* YNaSSe [#35], at the lattice parameters of YAgSSe: HSE calculated direct band gap 2.870 eV
* LuCoH6 [R-3m], +1.5% biaxial strain in the (0001) plane: DD-RSH-CAM calculated direct band gap 3.635 eV
* In5N4Sb [#82]: mBJ calculated direct band gap 0.187 eV
* CaNa2SiSTe3 [Cm]: r²SCAN calculated direct band gap 1.455 eV
* YGaO3 [#167], at the lattice parameters of LaGaO3: GGA-PBEsol calculated direct band gap 3.396 eV
* CdGa2Se4 [P-42m], on the lattice of MgGa2Se4: HSE calculated direct band gap 2.060 eV [measured: unstrained CdGa2Se4 (I-4): smallest direct gap 2.5 eV (photoconductivity)]
* scheelite-type sodium bismuth tungstate [#82]: SCAN calculated direct band gap 3.813 eV [measured: NaBiW2O8 (alloy, I41/a): band gap 3.6 eV (10 K, optical transmission)]
* Li7O2I3 [#139], at the lattice parameters of Li7O2Br3: DD-r2SCANH calculated direct band gap 6.556 eV